At the r²SCAN level, cubic Au₃VSe₄ (gold vanadium selenide) (P4̄3m) ((110)-plane biaxial strain: +0.75%) shows a wavenumber of the lowest-lying optical phonon at the Brillouin zone centre (negative if imaginary) of 25.22 cm-1.
According to PET-OMat-S+D3(BJ) (machine-learned potential), triclinic C₂F₆O₃ (P1̄) (3 GPa) has a cell volume per atom of 10.8 Å3/atom. Measurements on C2F6O3 (P-1) at ambient pressure find a volume of 12.73 Å³/atom (diffraction).
At the r²SCAN level, hexagonal intermetallic Hf₂Al (P6₃/mmc) shows a theoretical density of 10.77 g/cm^3, an average nearest-neighbor distance of 2.836 angstrom, a unit cell dimension a of 4.818 angstrom, a unit-cell parameter c of 5.888 angstrom and an avg. 1NN shell distance (Hf site) of 3.071 angstrom. In the lab, Hf2Al (I4/mcm) shows a density of 10.283 g/cm³ (X-ray).
According to r²SCAN, NiPtAl2 (Fm-3m) has a theoretical density of 9.707 g/cm^3, an average nearest-neighbor distance of 2.576 angstrom, a unit cell dimension a of 5.949 angstrom and an average of the 8 shortest interatomic distances from the Pt site of 2.576 angstrom.
At the GGA-PBEsol level, cubic MgPdCuSi (magnesium palladium copper silicide) (F4̄3m) (remark: without LO-TO splitting) shows a highest-frequency Γ mode without LO–TO splitting of 306 cm-1.
At the r²SCAN+SOC level, tetragonal iridium dioxide (P4₂/mnm) (under uniaxial strain of +1% in the [100] direction) shows a cell volume per atom of 10.7 Å3/atom. Measurements on unstrained IrO2 (P42/mnm) find a volume of 10.68 Å³/atom (diffraction).
At the SevenNet-0 (machine-learned potential) level, gamma-Ge3N4 (Fd-3m) shows a cell volume per atom of 10.3 Å3/atom.
At the MS2 level, orthorhombic Au₂TiSe₃ (gold titanium selenide) (Imm2) shows a formation energy per atom of -0.34 eV atom⁻¹.
At the DFT-LDA level, LaGaAl (C2/m) shows a cell volume per atom of 22.1 Å3/atom.
According to DFT-LDA, LiCu3 (R-3m) has a cell volume per atom of 10.9 Å3/atom.
At the DFT-LDA level, tetragonal CuHg₂InSe₄ (copper mercury indium selenide) (I4̄) shows a wavenumber of the lowest-lying optical phonon at the Brillouin zone centre (negative if imaginary) of 30.67 cm-1.
At the r²SCAN level, monoclinic InWN₃ (indium tungsten nitride) (P2₁/m) (remark: doubtful: the cell may not be fully relaxed) shows an ε(0) of 23.7.
According to r²SCAN+rVV10, tetragonal Fe₂CoGe (iron cobalt germanide) (P4/mmm) ((100)-plane biaxial strain: -1%) has a magnetic moment of 1.80 Bohr magnetons per atom. When unstrained Fe2CoGe (F-43m) is measured, the saturation moment per atom is 1.35 μB (polycrystal, 5 K, SQUID magnetometry at 5 T).
According to rVV10, monoclinic AgAsCO (P2₁/m) has a B0 of 14 GPa.
According to SevenNet-0 (machine-learned potential), hexagonal magnesium nitride (P6₃/mmc) ((0001)-plane biaxial strain: -2.25%) (remark: without LO-TO splitting) has a highest-frequency Γ mode without LO–TO splitting of 680 cm-1.
At the r²SCAN level, monoclinic SnCaNa₂STe₃ (Cm) ((100)-plane biaxial strain: +2%) shows a cell volume per atom of 38.0 Å3/atom.
According to MS-B86bl, hexagonal SrAuAs (strontium gold arsenide) (P6₃/mmc) has a cell volume per atom of 25.2 Å3/atom.
According to GFN1-xTB (tight binding), SC16 gallium(III) arsenide (Pa3̄) has a cell volume per atom of 22.1 Å3/atom. When GaAs (F-43m) is measured, the volume is 22.59 Å³/atom (diffraction).
At the r²SCAN level, tetragonal Lu₂SrS₂H₄ (I4/mmm) (under uniaxial strain of +1% in the [100] direction) shows a cell volume per atom of 14.6 Å3/atom.
At the r²SCAN level, Ca2PtB (R3m) shows a formation energy per atom of -0.49 eV atom⁻¹.
At the r²SCAN level, CdZn2Se2S (Cc) shows a formation energy per atom of -0.85 eV atom⁻¹.
According to DFT-LDA, tetragonal intermetallic AgCu₅ (P4/mmm) (under uniaxial strain of -1.5% in the [110] direction) (remark: doubtful: the k-mesh, or the interpolation on it, may be too coarse) has an energy difference ΔE with respect to the unstrained lattice of 0.591 meV atom⁻¹ and a uniaxial stress (tension positive) of -0.752 GPa.
At the r²SCAN level, rhombohedral B₅PAs₃Sb (R3m) shows a unit cell dimension a of 3.419 angstrom, a unit-cell parameter c of 41.92 angstrom, a theoretical density of 5.066 g/cm^3 and an average nearest-neighbor distance of 2.054 angstrom.
According to r²SCAN+D3(BJ), monoclinic intermetallic SrAu₂AgZn₂ (C2/m) has a cell volume per atom of 20.1 Å3/atom.
At the MACE-MPA-0 (machine-learned potential) level, YRhAuCd (Pmmm) (remark: without LO-TO splitting) shows a highest-frequency Γ mode without LO–TO splitting of 164 cm-1.
According to r²SCAN, orthorhombic Ga₆InAs₅Sb₂ (Imm2) ((001)-plane biaxial strain: +2%) has an energy difference ΔE with respect to the unstrained lattice of 6.308 meV atom⁻¹ and a direction-averaged in-plane stress σip (positive for tension) of 1.946 GPa.
At the HSE03 level, trigonal HfZrNbTe₆ (hafnium zirconium niobium telluride) (P3m1) ((0001)-plane biaxial strain: -1.6%) shows a computed bandgap energy of 0.00 eV.
At the PBE0 level, orthorhombic Sr₂ZnO₃ (strontium zinc oxide) (Pnma) ((100)-plane biaxial strain: +2%) shows a computed bandgap energy of 4.85 eV.
At the r²SCAN level, trigonal AlBaAs₂O₈ (P3̄m1) (remark: without LO-TO splitting) shows a highest-frequency Γ mode without LO–TO splitting of 956 cm-1.
At the GGA-PBEsol level, hexagonal Mo₂W₃N₅ (molybdenum tungsten nitride) (P6̄m2) shows a B0 of 386 GPa.
At the GGA-PBEsol level, monoclinic YAgSe₂ (yttrium silver selenide) (C2/m) ((010)-plane biaxial strain: +1%) shows an ε(0) of 15.4.
At the WC level, orthorhombic intermetallic LaYCu₂ (Amm2) shows a density of states N(E) averaged over approximately EF ± 0.2 eV of 0.959 states/eV per atom and an average Fermi velocity of 2.545 10⁵ m/s.